First-principles data

## InGaSe2 (R3m), -1% biaxial strain in the (0001) plane
PBE+D3(BJ) results
mean atomic volume: 26.3 Å³/atom

## AgNi4Co3 (No. 10)
revTPSS results
mean density of states in a window of roughly ±0.2 eV centred on EF: 1.206 states/eV per atom
spin polarisation near the Fermi level: -74.71 %
maximum atom-resolved spin moment: 1.825 μ_B

## Fe5Co2 (Fmmm), +0.8% biaxial strain in the (001) plane
DFT-PBEsol results
magnetic moment: 2.24 μB per atom

## In3AsSb2 (No. 119)
DFT (r2SCAN) results
formation enthalpy: -0.27 eV/atom

## In5PAs2Sb2 (No. 160), +3% (0001) biaxial strain, out-of-plane dimension fixed
DFT-PBE results
energy difference ΔE with respect to the unstrained lattice: 17.36 meV atom⁻¹
average in-plane stress (tensile positive): 2.733 GPa

## AlSc2InN4 (No. 119)
rSCAN results
mean atomic volume: 11.0 Å³/atom

## 1T-platinum diselenide (No. 164), [0001] axis strained uniaxially by +2%
PBE+D3(BJ) results
average lateral strain: -0.323 %

## manganese silicon nitride (No. 33)
DFT (LDA) results
calculated band gap Eg: 1.42 eV
experiment: band gap 3.5 eV (powder, diffuse reflectance)

## CSiO4 (P63)
SevenNet-0 (machine-learned potential) results
mean atomic volume: 12.0 Å³/atom

## platinum disulfide (No. 164), [11-20] axis strained uniaxially by -1.5%
PBE+D3(BJ) results
remark: doubtful: the gap is so narrow that the bands may be crossed or inverted
calculated minimum vertical band gap: 0.638 eV

## SnLa2PbO6 (No. 146)
DFT-PBE results
remark: doubtful
me*: 1.54 m₀

## Mo2WTaN4 (No. 156), uniaxial ε_[0001] = +1%, ε⊥ = 0
DFT-PBEsol results
calculated band gap Eg: 0.00 eV

## geikielite (magnesium titanate)
PBE0 results
calculated band gap Eg: 5.95 eV
experiment: band gap 3.7 eV (298 K)

## In2SeS (No. 164), P3m1 ordering, 0% unlike pairs
PBE+D3(BJ) results
E − E(P-6m2 order, 33% unlike pairs): -0.732 meV atom⁻¹

## cubic BiBa2SbO6, -1.2% biaxial strain parallel to (001)
PBEsol+D3 results
me*: 0.29 m₀

## SnHfSe4, sheet, uniaxially strained by +1% along a shortest lattice vector
optB86b-vdW results
E_vac − EF: 6.09 eV

## Pb2RbCsBr6 (No. 123)
PBE+D3(BJ) results
me*: 0.19 m₀

## copper indium diselenide (No. 115), +2% biaxial strain parallel to (001)
rSCAN results
energy difference ΔE with respect to the unstrained lattice: 3.597 meV atom⁻¹
average in-plane stress (tensile positive): 1.254 GPa

## AuNaC2N2 (No. 148), at a pressure of 5 GPa
DFT (r2SCAN) results
me*: 0.12 m₀

## Mn6RuPtN2 (P4/mmm), +1.5% biaxial strain in the (001) plane
DFT-PBE results
remark: doubtful
mean density of states in a window of roughly ±0.2 eV centred on EF: 0.707 states/eV per atom
spin polarisation near the Fermi level: 10.22 %
maximum atom-resolved spin moment: 3.133 μ_B

## Hf3S4Se2 (Cm)
PBE+D3(BJ) results
shortest S nearest-neighbour distance: 2.522 Å
longest S–neighbour distance in the first coordination sphere: 2.548 Å

## GaAlN2 (P3m1), -2% biaxial strain in the (0001) plane
PET-MAD-S 1.6 (machine-learned potential) results
energy difference ΔE with respect to the unstrained lattice: 12.48 meV atom⁻¹
average in-plane stress (tensile positive): -9.491 GPa

## antimonselite (antimony selenide), -0.75% biaxial strain parallel to (100)
r2SCAN+D4 results
calculated minimum vertical band gap: 1.097 eV
experiment: unstrained Sb2Se3 (orthorhombic, Pnma): smallest direct gap 1.17 eV (298 K)

## Co2OTe (No. 156)
DFT-PBEsol results
mean atomic volume: 14.7 Å³/atom

## Ga2GeSiO7 (No. 8)
DFT-PBE results
theoretical density: 4.633 g/cc
mean nearest-neighbour (NN) spacing: 1.729 Å
lattice parameter along the a axis: 6.585 Å
b: 8.119 Å
lattice constant c: 4.996 Å
β (conventional cell): 109.1 degrees

## monoclinic KO3Cl (P21/m), +1.5% shear strain between [100] and [010]
DFT-PBEsol results
low-frequency dielectric constant: 5.1
experiment: unstrained KO3Cl (P21/m): static permittivity 5.1 (295 K, dielectric measurement at 2 MHz)

## Pt2S2SeTe (No. 156)
PBE+D3(BJ) results
mean density of states in a window of roughly ±0.4 eV centred on EF: 0.562 states/eV per atom

## β′-AgMg
DFT-PBEsol results
mean atomic volume: 17.7 Å³/atom
experiment: volume 17.64 Å³/atom (diffraction)

## beta-tin nitride
DFT (LDA) results
mean atomic volume: 15.9 Å³/atom

## GeSiN2O (No. 4), -0.75% biaxial strain parallel to (100)
HSE06@PBE results
calculated band gap Eg: 5.23 eV

## boron phosphide (No. 187), +2% biaxial strain parallel to (0001)
rev-vdW-DF2 results
average in-plane stress (tensile positive): 9.283 GPa

## CdCaF4 (No. 123), +0.8% biaxial strain parallel to (100)
revPBE results
me*: 0.53 m₀